Compound; Space group; System; Functional; Remark; Magnetic moment per atom [μB per atom]; observed
Co3Ni3Cd2N2; Pmmm; +3% uniaxial strain along [100]; r2SCAN; -; 0.5; -
manganese bismuthide (MnBi); P63/mmc, #194; -; LAK; -; 1.9; saturation moment per atom = 1.98 μB (0 K)
Li2CuFeO3; P42/mnm, #136; -; PBE+U; -; 0.7; -
FeCo2NiB4; Pm, #6; under 16 GPa; LDA; -; 0.0; -
Mg4CePtAg2; R-3m, #166; under uniaxial strain of -0.5% in the [11-20] direction; PBEsol; -; 0.1; -
VZr; Pm-3m, #221; under uniaxial strain of +1.2% in the [001] direction; PBE; -; 0.0; -
CoZnO2; R-3m, #166; input structure in space group C2/m; SCAN; -; 0.8; -
VMoSe4; P-6m2; -; rev-vdW-DF2; -; 0.1; -
Sr2RuSnO6; I4/m; at 10 GPa; r2SCAN; -; 0.2; -
Li4Ag2CoO4; P42/nmc, #137; -; PBE+U; -; 0.3; -
LaVO2S; P4/mmm, #123; under 8 GPa; r2SCAN; doubtful; 0.4; -
cobalt(IV) oxide (CoO2); -; atomically thin sheet, uniaxially strained in-plane by +3.2%, normal to a shortest lattice vector; HSE06; -; 0.3; -
MgMnS2; C2/m, #12; strained +2.25% in shear between [001] and [010]; PBE; -; 0.0; -
BaCrO2; P4/mmm, #123; biaxially strained by -3% in the (001) plane, cell otherwise fixed; PBE; -; 0.0; -
Co2GeSi; P21/m; -; PBE; -; 0.1; -
Li2VSe2; Fmm2, #42; -2% biaxial strain parallel to (001); PBEsol; -; 0.6; -
CoPd6Si; P4/mmm; -; LDA; -; 0.0; -
CaCr3Mn4O12; Im-3, #204; -; PBE+U; -; 1.2; -
Fe3NiB2; Fmm2, #42; strained +2.25% in shear between [001] and [100]; PBEsol; -; 1.0; -
Fe6GaSb; P-6m2, #187; FM; LDA; -; 1.6; -
manganese monotelluride (MnTe); Cmc21, #36; -; HSEsol; -; 0.0; -
MnZn3SeTe3; Amm2, #38; -; TASK; -; 0.6; -
VMn2Al4; Cmmm; -; PBE; -; 0.4; -
MnAu; Pm-3m, #221; -; PBEsol; not the ground state; 2.0; -
ScCoB4; Pbam, #55; -; PBE; -; 0.0; -
VCo3; I4/mmm, #139; -; PBEsol; -; 0.5; -
dinickel germanide (Ni2Ge); P63/mmc, #194; constrained to the Pt2Ge lattice; PBEsol; -; 0.0; -
Zr3Mn3Bi2; R32; -; r2SCAN; -; 1.0; -
iron thiophosphate (FePS3); C2/m, #12; +2.4% biaxial strain parallel to (001); r2SCAN; not the ground state; 0.0; -
Heusler MnNi2Sn; Fm-3m, #225; -; revPBE+SOC; -; 1.0; net moment = 1.01 μB/atom
Rb6FeSb3; P21/m, #11; -; PBE; -; 0.3; -
Mn6RuPtC2; P4/mmm; -; PBEsol; doubtful; 0.8; -